{"formula": "Pb5S3SeTe (11-20) surface", "sg": "R3m, No. 160", "case": "4.3 Å thick", "xc": "HSEsol", "ionization potential [eV]": 5.1}
{"formula": "BaHCl", "sg": "P4/nmm", "case": "(100) surface, 11.1 Å film", "xc": "DFT-HSE06", "ionization potential [eV]": 5.5}
{"formula": "KI", "case": "(001) film, about 10 Å thick, with Rb for the outermost K", "xc": "PBE+D3(BJ)", "ionization potential [eV]": 5.4}
{"formula": "MgGeO3 (100) surface", "sg": "C2/m, No. 12", "case": "16.0 Å thick", "xc": "DFT (LDA)", "ionization potential [eV]": 6.7}
{"formula": "scandium gallium aluminum nitride ScGaAlN3", "sg": "P3m1, No. 156", "case": "(11-20) surface, 9.7 Å thick", "xc": "DFT-r2SCAN", "ionization potential [eV]": 4.7}
{"formula": "Al4GeO8", "sg": "C2/m", "case": "(001) surface, 22.8 Å film", "xc": "HSE06@PBE", "ionization potential [eV]": 7.9}
{"formula": "tantalum niobium oxide TaNbO5", "sg": "Pmn21, No. 31", "case": "(100) surface, 9.6 Å thick", "xc": "revTPSS", "ionization potential [eV]": 6.2}
{"formula": "TiO2(B)", "case": "(001) surface, 12.7 Å thick", "xc": "LAK", "ionization potential [eV]": 7.3, "measured": "TiO2 (P42/mnm): ionisation energy = 7.57 eV (single crystal, (001) face, UPS work function plus XPS valence-band edge)"}